Computed values

Calculations on rocksalt TlI with revPBE yield a volume of 48.8 A^3/atom. In experiments on TlI (Pm-3m), the volume is 36.99 Å³/atom (diffraction).

Calculations on Nb<sub>4</sub>Hf<sub>2</sub>B<sub>3</sub>C<sub>2</sub> [C2] with DFT-PBE yield a volume of 13.3 A^3/atom.

With MEAM (force field), we obtain for Rh [Fm-3m] a volume of 13.7 A^3/atom. Experimentally, Rh (Fm-3m) has a volume of 13.75 Å³/atom (diffraction).

With PET-OMat-S (machine-learned potential), we obtain for SnRb<sub>2</sub>O<sub>2</sub> [P2<sub>1</sub>2<sub>1</sub>2<sub>1</sub>] a volume of 25.5 A^3/atom. Measurements on it find a volume of 24.10 Å³/atom (diffraction).

With PBE+D3(BJ), we obtain for Sb<sub>2</sub>Se<sub>2</sub>Te [Cm] a volume of 27.9 A^3/atom. Experimentally, Sb2Se2Te (R3m) has a volume of 28.79 Å³/atom (diffraction).

With DFT-PBE, we obtain for RuNi [P4/mmm] a volume of 12.4 A^3/atom.

With PBE+D3(BJ), we obtain for MoWS<sub>2</sub>Se<sub>2</sub> [Cm] a volume of 18.6 A^3/atom.

Calculations on cubic perovskite ZrBaO<sub>3</sub> with DFT-PBEsol yield a volume of 14.7 A^3/atom. Experimentally, it has a volume of 14.73 Å³/atom (diffraction).

Calculations on VCu<sub>2</sub>LiS<sub>4</sub> [P-42m] with DFT-PBEsol yield a volume of 21.0 A^3/atom.

With SevenNet-0 (machine-learned potential), we obtain for titanium aluminum oxide (TiAlO3) [R-3] a volume of 9.7 A^3/atom.

With PBE+D3(BJ), we obtain for rhombohedral BiI<sub>3</sub> a volume of 42.2 A^3/atom. In experiments on it, the volume is 42.23 Å³/atom (diffraction).

With PET-OMAD-S+D3(BJ) (machine-learned potential), we obtain for ZnSe a volume of 21.7 A^3/atom. As measured, ZnSe (F-43m) has a volume of 22.76 Å³/atom (diffraction).

With DFT-PBE, we obtain for calcite-type VBO<sub>3</sub> a volume of 9.1 A^3/atom. Experimentally, VBO3 (R-3c) has a volume of 8.64 Å³/atom (diffraction).

Calculations on Zn<sub>2</sub>CaAsP [P3m1] with PET-OMat-S (machine-learned potential) yield a volume of 20.4 A^3/atom.

Calculations on β-MoB2 [R-3m] with DFT-PBE yield a volume of 9.2 A^3/atom. Experimentally, MoB2 (P6/mmm) has a volume of 8.36 Å³/atom (diffraction).

Calculations on Fe<sub>6</sub>LiSi<sub>4</sub> [R-3m] with PET-OMat-S (machine-learned potential) yield a volume of 11.8 A^3/atom.